Simulation summary

Mg₂S₇Zn₅ (R3m) | PET-OMAD-S (machine-learned potential) | volume 20.1 Å³/atom
Cu₂LiY₂ (P4/mbm), at 4 GPa | PET-MAD-S 1.6 (machine-learned potential) | volume 20.0 Å³/atom
InGa2AlAs4 (P-42m) | PBEsol | volume 24.0 Å³/atom
Cs2SiH6 (Fm-3m) | r²SCAN | volume 17.2 Å³/atom
Cl₅La₂O₂ (Cmmm) | PBEsol | volume 48.4 Å³/atom
MnSb₂Y (P4/nmm) | PET-OMat-S (machine-learned potential) | volume 23.9 Å³/atom
HfInSn (Cmcm) | r²SCAN | volume 22.2 Å³/atom
In2GeS (Pmn21), at 3 GPa | PBEsol | volume 25.9 Å³/atom
FeCo2Zn (Fm-3m) | HSE06 | volume 12.6 Å³/atom
Al₄CoPt₂ (P4/mmm) | HISS | volume 14.9 Å³/atom
monoclinic BaBiO₃ (C2/m), -1.5% uniaxial strain along [001] | HSE06 | volume 16.3 Å³/atom; vs experiment: unstrained BaBiO3 (C2/m): volume = 16.51 Å³/atom (diffraction)
CoGa₃Ge₂Sc₃ (P6̄2m), -0.75% uniaxial strain along [1-100] | PET-MAD-S 1.6 (machine-learned potential) | volume 16.6 Å³/atom